Computed values

double perovskite NbO6ScSr2 (P21/c)
functional: r2SCAN+rVV10
V/N: 13.0 Å³ per atom

Ca2PbSnTe4 (P4/mmm)
functional: r2SCAN+rVV10
V/N: 32.6 Å³ per atom

Ba5Ga6O14 (Cmc21)
functional: r2SCAN+rVV10
V/N: 16.0 Å³ per atom

Ag2MgZn (Fm-3m)
functional: r2SCAN+rVV10
V/N: 16.3 Å³ per atom
measured: volume 16.78 Å³/atom (diffraction)

HfNSc (P-6m2)
functional: r²SCAN
V/N: 15.4 Å³ per atom

Ca3PbSe4 (Pmmm)
functional: HSEsol
V/N: 26.3 Å³ per atom

rock-salt ScBi (Fm-3m)
functional: r²SCAN
V/N: 27.1 Å³ per atom

Cl2DyH (P21/m)
functional: r2SCAN+rVV10
V/N: 20.2 Å³ per atom

As4Ca2SiSn (I-4)
functional: r2SCAN+rVV10
V/N: 26.1 Å³ per atom

In2Se4Sn (Cccm)
functional: rev-vdW-DF2
V/N: 28.1 Å³ per atom

BCsLi2S3 (Pnma)
functional: HSE06+D3
V/N: 21.6 Å³ per atom
measured: volume 23.10 Å³/atom (diffraction)

Cu2HgS3SeSi (Cm)
functional: r²SCAN
V/N: 19.9 Å³ per atom

N4Ti5 (I4/m)
functional: r²SCAN
V/N: 10.5 Å³ per atom

TiVCu (P4/nmm)
functional: r²SCAN
V/N: 14.0 Å³ per atom

GdZn2 (Imma)
functional: r²SCAN
V/N: 20.1 Å³ per atom

pyrochlore gadolinium hafnate
functional: r²SCAN
V/N: 13.3 Å³ per atom

Te4Zr (P21/m)
functional: r2SCAN+rVV10
V/N: 33.7 Å³ per atom

KNdO8S2 (P-1)
functional: r2SCAN+rVV10
V/N: 12.9 Å³ per atom
measured: volume 13.70 Å³/atom (diffraction)

SrRh5P2 (Immm)
functional: r²SCAN
V/N: 15.8 Å³ per atom

Nb5C4 (C2/m)
functional: r²SCAN
V/N: 12.3 Å³ per atom

AgZn7 (Fm-3m)
functional: r²SCAN
V/N: 14.6 Å³ per atom

Nb4O15Sr5 (P-3m1)
functional: HSE06
V/N: 13.3 Å³ per atom
measured: Nb4O15Sr5 (P-3c1): volume 13.30 Å³/atom (293 K, diffraction)

Al3Nb2Ru (P63/mmc)
functional: r²SCAN
V/N: 15.4 Å³ per atom

In4Sb2S9 (P-3c1)
functional: r2SCAN+rVV10
V/N: 23.2 Å³ per atom